[DFT (r2SCAN)] TaAs [I4_1md]: formation energy = -0.6 eV/atom
[DFT (r2SCAN)] NaCsTe [P4/nmm]: calculated smallest direct gap = 1.959 eV
[DFT (PBE)] Mg2Cd2SeTe3 [Amm2], +1% uniaxial strain along [001]: calculated smallest direct gap = 1.095 eV
[DFT (PBE)] VCr3C4 [Pmmm]: density = 6.125 g/cm³, mean distance to the nearest neighbour = 2.043 Å, lattice constant a = 2.905 Å, lattice constant b = 4.110 Å, lattice constant c = 5.790 Å, mean distance from the C site to its 6 nearest neighbours = 2.052 Å
[DFT (LDA)] fcc Pt: volume = 15 Å³/atom [experiment: volume = 15.09 Å³/atom (diffraction)]
[DFT (r2SCAN)] Sc3C2I [P-3m1]: hole mass (harmonic mean over directions) = 0.396 m_e
[DFT (PBE)] zircon-type CaCrO4, -0.75% biaxial strain in the (001) plane (remark: without LO-TO splitting): highest zone-center phonon = 916 cm-1
[DFT (r2SCAN)] GeGa2Se2Te2 [I-4m2]: density of states within about 0.2 eV of the Fermi level = 0.372 states/eV per atom
[DFT (LDA)] InTe, two-dimensional (2D) nanosheet: calculated smallest direct gap = 1.671 eV
[DFT (PBEsol)] BaSr2O3 [P-3m1], -1% uniaxial strain along [0001]: energy relative to the unstrained cell = 0.750 meV/atom, uniaxial stress, positive in tension = -1.192 GPa
[DFT (PBE)] Y2ScAlO6 [P4/mmm]: electron effective mass = 0.51 m_e
[SevenNet-l3i5 (machine-learned potential)] Ni2SnBi [P-6m2], at 16 GPa: volume = 17 Å³/atom
[PET-OMat-S (machine-learned potential)] Li2O [Pn-3m]: lowest optical phonon at the zone centre (negative if imaginary) = -133.9 cm⁻¹
[rev-vdW-DF2] Zn2SnTe3 [P3m1]: hole mass (harmonic mean over directions) = 0.355 m_e
[MEAM (force field)] hcp Co [P63/mmc], +1.6% biaxial strain in the (0001) plane: energy relative to the unstrained cell = 6.262 meV/atom, mean in-plane stress, positive in tension = 5.482 GPa
[vdW-DF-cx] ordered GeSe0.75Te0.25 [Pm], -3% biaxial strain in the (001) plane: volume = 24 Å³/atom